First-principles data

ZnWO4 (P2/c), -1.2% uniaxial strain along [001] by PBEsol → volume 10.9 Å³ per atom; vs lab value: unstrained ZnWO4 (P2/c): volume = 11.03 Å³/atom (diffraction)
Y₄BNS₂ (No. 10) by r²SCAN (remark: doubtful) → electron-phonon coupling constant λ 0.235, electrons' mean free path at 300 K 12.05 nm
rubidium scandium telluride (RbScTe₂) (No. 164) by PBEsol → lowest optical phonon at the zone centre (negative if imaginary) 61.61 cm⁻¹
Mn₃Ni intermetallic (No. 221) by GAM (remark: doubtful; without LO-TO splitting) → highest zone-center phonon 288 cm⁻¹
gamma′-tetracobalt nitride, +2.4% (001) biaxial strain, out-of-plane dimension fixed by r²SCAN (remark: without LO-TO splitting) → highest zone-center phonon 679 cm⁻¹
silver lead tin chloride (Ag₂PbSnCl₆) (No. 146) by PBEsol → static dielectric constant 20.8
Ga4TeSe2S (Pm) by PET-MAD-S 1.6+D3(BJ) (machine-learned potential) → formation energy -0.64 eV per atom
Cu₂SnS₃ (dicopper tin trisulfide) (No. 44), under biaxial strain of -2% in the (001) plane by r²SCAN → longest distance from S to its first shell of neighbours 2.503 Å, strain normal to the (001) plane 2.530 %
barium calcium oxide (Ba₂CaO₃) (No. 71), in the unit cell of Ba₂SrO₃ by HSE06 → mean distance to the nearest neighbour 2.607 Å, mean distance from the Ca site to its 6 nearest neighbours 2.593 Å
ZnSiN2 (R-3m), +0.8% uniaxial strain along [0001] by mBJ → hole mass (harmonic mean over directions) 0.736 m_e
CuAgHgGeS4 (I-4) by HSE06 → hole mass (harmonic mean over directions) 0.363 m_e, energy of mixing from Cu2HgGeS4 and Ag2HgGeS4 in the I-42m structure 3.981 meV/atom
MgIn₂GeN₄ (No. 121) by LDA → volume 13.2 Å³ per atom
Mn2InGa2 (Cmmm) by HISS (remark: not the ground state; doubtful: it relaxed to a cell whose proportions differ from the given one's by over 8%) → magnetic moment 1.70 μB per atom
barium cadmium antimonide (BaCd₂Sb) (No. 99), in the unit cell of BaIn₂Sb by HSE06 → calculated band gap 0.00 eV
titanium cobalt silicide (TiCoSi) (No. 62) by PBEsol → density 5.910 g/cm³, mean distance to the nearest neighbour 2.369 Å, lattice constant a 6.056 Å, lattice constant b 3.675 Å, lattice constant c 6.812 Å, mean distance from the Co site to its 12 nearest neighbours 2.592 Å; vs lab value: a = 6.1 Å (powder, Guinier X-ray diffraction, on the paper's own axes)
RbKMgH4 (I4mm) by r²SCAN → lowest optical phonon at the zone centre (negative if imaginary) 95.14 cm⁻¹, mean electronic relative permittivity 3.004, long-wavelength refractive index (mean over directions) 1.733, birefringence (extraordinary less ordinary index) -0.032
AlRuGa intermetallic (No. 63), in the unit cell of MgRuGa by PBEsol → Drude plasma energy (mean over directions) 1.857 eV, resistivity times mean free path, ρλ (mean over directions) 58.26 10⁻¹⁶ Ω m²
MgFeNi2C (P4/mmm), -1.5% uniaxial strain along [100] by PBEsol+DMFT → calculated band gap 0.00 eV
indium aluminum nitride (InAl₄N₅) (No. 44) by PET-MAD-S 1.6 (machine-learned potential) → volume 11.3 Å³ per atom
Ag2AuSn2 (P3m1) by r²SCAN → volume 22.1 Å³ per atom
Ti₄TaCo₃ intermetallic (No. 123), uniaxially strained by +1.6% along [110] by PBEsol → volume 13.8 Å³ per atom
LaSn2 (Fd-3m) by r2SCAN+SOC → volume 28.7 Å³ per atom
orthorhombic PdSn by revTPSS → density of states within about 0.4 eV of the Fermi level 0.271 states/eV per atom
nickel palladium sulfide (Ni₂PdS₄) (No. 65), under an applied pressure of 12 GPa by MS1 → calculated band gap 0.00 eV